Calculated properties

| Compound | Space group | System | Method | Result | expt. |
|---|---|---|---|---|---|
| Cs2CuInI6 | Fm-3m | at 1 GPa | PBE | lattice constant a 11.61 Å; density 5.119 g/cm³; mean distance to the nearest neighbour 3.089 Å; shortest distance from Cu to its first shell of neighbours 2.812 Å; longest distance from Cu to its first shell of neighbours 2.812 Å; change in volume -4.388 % | - |
| ordered Ga0.625Al0.375N | Cm, #8 | -1.2% equibiaxial strain in (001) | PBE | lattice constant a 10.89 Å; lattice constant b 6.291 Å; lattice constant c 5.197 Å; density 5.053 g/cm³; mean distance to the nearest neighbour 1.908 Å; shortest distance from N to its first shell of neighbours 1.886 Å | - |
| K2CuNiF6 | P4mm, #99 | - | PBE+U | lattice constant a 4.086 Å; lattice constant c 8.126 Å | - |
| RuIr2Co | C2/m, #12 | -0.8% equibiaxial strain in (001) | PBE | lattice constant a 8.772 Å; lattice constant b 2.667 Å; lattice constant c 4.637 Å; density 16.92 g/cm³; mean distance to the nearest neighbour 2.641 Å; shortest distance from Ir to its first shell of neighbours 2.638 Å | - |
| cubic AlP | - | - | r2SCAN | lattice constant a 5.472 Å; density 2.349 g/cm³; mean distance to the nearest neighbour 2.370 Å; shortest distance from Al to another atom 2.370 Å | a = 5.463 Å (cubic), density = 2.42 g/cm³ (zincblende, 298 K) |
| CaMg2Bi2 | P-3m1, #164 | uniaxial [11-20] strain of -3% | PBEsol | lattice constant a 4.732 Å; lattice constant c 7.647 Å; density 5.791 g/cm³; mean distance to the nearest neighbour 2.960 Å; shortest distance from Bi to its first shell of neighbours 2.889 Å; longest distance from Bi to its first shell of neighbours 3.287 Å | unstrained CaMg2Bi2 (Al2CaSi2 type, P-3m1): density = 5.8 g/cm³ (direct density measurement); unstrained CaMg2Bi2 (P-3m1): a = 4.724, c = 7.651 Å (173 K, diffraction) |
| ordered Hg0.25Zn0.75S | P-4m2, #115 | -2.4% equibiaxial strain in (001) | PBEsol | lattice constant a 3.764 Å; lattice constant c 11.41 Å; density 5.392 g/cm³; mean distance to the nearest neighbour 2.336 Å; shortest distance from S to its first shell of neighbours 2.306 Å; longest distance from S to its first shell of neighbours 2.518 Å | - |
| Y3Mn4Si4 | Immm, #71 | - | PBE | lattice constant a 4.071 Å; lattice constant b 6.789 Å; lattice constant c 13.55 Å | - |